When marcasite-type ruthenium diantimonide (#58) is calculated with HSE06+D3, the ΘD is 400 K. As measured, it has a Debye temperature of 359 K (single crystal, calorimetric, specific heat).

We ran HSE06 on YAB (YAl3(BO3)4) (R32) and found that its ΘD is 790 K. In experiments on it, the Debye temperature is 820 K (calorimetric, approximate, from specific heat at 1.5-25 K).

When α-zirconium is calculated with PBE0, the ΘD is 342 K. When it is measured, the Debye temperature is 290 K (calorimetric, limit T to 0 K).

We ran PBE0 on Ni12Yb2P7 (#174) and found that its ΘD is 373 K.

When gupeiite (triiron silicide) is calculated with HSE06+D3, the ΘD is 523 K. Experiment gives it a Debye temperature of 437 K (calorimetric).

We ran PBE0 on type-I clathrate K4Si23 and found that its ΘD is 577 K. When it is measured, the Debye temperature is 577 K (type-I clathrate).

When tetragonal YLF is calculated with HSEsol, the ΘD is 434 K.

When EuIr2Si2 (I4/mmm) is calculated with PBE0, the ΘD is 385 K. Experiment gives EuIr2Si2 (I4/mmm) a Debye temperature of 270 K (single crystal, calorimetric, low-temperature specific heat).

When magnesium aluminate spinel (#227) is calculated with HSEsol, the ΘD is 858 K. Measurements on it find a Debye temperature of 863 K (298 K, from elastic constants).

We ran B3LYP on scheelite-type strontium molybdate (#88) and found that its ΘD is 361 K. Experiment gives it a Debye temperature of 373 K (calorimetric, relaxation calorimetry).

When Ti2CS (P63/mmc) is calculated with HSE06, the ΘD is 795 K. As measured, it has a Debye temperature of 611 K (211 MAX phase, calorimetric).

When rutile-type nickel fluoride is calculated with r2SCAN0, the ΘD is 470 K. In experiments on NiF2 (P42/mnm), the Debye temperature is 461.9 K (rutile, 300 K, from elastic constants, from Hill average sound velocities at room temperature, ultrasonic pulse).

When rock salt lithium chloride (#225) is calculated with B3LYP, the ΘD is 388 K. In the lab, LiCl (Fm-3m) shows a Debye temperature of 422 K.

We ran HSEsol on L12 Rh3Zr (#221) and found that its ΘD is 482 K. In the lab, it shows a Debye temperature of 436 K (calorimetric).

When ruthenium (Ru) is calculated with B3LYP, the ΘD is 559 K. In the lab, Ru (P63/mmc) shows a Debye temperature of 600 K (0 K).

When C15 Bi2Cs is calculated with HSE06+D3, the ΘD is 127 K. Measurements on it find a Debye temperature of 123 K (single crystal, calorimetric, low-temperature specific heat).

When double perovskite barium nickel tungstate is calculated with HSE06+D3, the ΘD is 461 K.

We ran PBE0 on dicalcium cuprate (Ca2CuO3) (#71) and found that its ΘD is 576 K. In experiments on Ca2CuO3 (Immm), the Debye temperature is 521 K (single crystal, calorimetric, heat capacity).

When spinel CdCr2Se4 (Fd-3m) is calculated with HSEsol, the ΘD is 273 K. Measurements on it find a Debye temperature of 237 K (polycrystal, calorimetric, low-temperature heat capacity).

We ran B3LYP on hexagonal tungsten carbide (#187) and found that its ΘD is 653 K. In experiments on it, the Debye temperature is 493 K (hexagonal, calorimetric, computed per mole of metal atoms, not per mole of all atoms, low-temperature specific heat).

We ran HSE06+D3 on CrB-type NbB (Cmcm) and found that its ΘD is 823 K. As measured, it has a Debye temperature of 566 K (0 K).

When SmCrO3 (Pnma) is calculated with HSE06, the ΘD is 558 K.

When alpha-hafnium is calculated with r2SCANh, the ΘD is 270 K. In the lab, Hf (P63/mmc) shows a Debye temperature of 252 K (99.96% purity).

We ran HSEsol on bismite (bismuth oxide) and found that its ΘD is 242 K. Experiment gives it a Debye temperature of 316 K (α).